Calculated properties

Measurements on FeSb2 (Pnnm) find a volume of 20.32 Å³/atom (diffraction). PBE gives FeSb₂ (Pnnm) a volume of 21 Å³/atom.
Experiment gives TiNi (P21/m) a volume of 13.64 Å³/atom (diffraction). PBE predicts that B2 TiNi (Pm3̄m) has a volume of 14 Å³/atom.
rev-vdW-DF2 gives Ge₄SSe₃ (Pm) (-1% biaxial strain in the (001) plane) a volume of 22 Å³/atom.
r2SCAN gives Y₂BiO₂ (I4/mmm) a volume of 20 Å³/atom.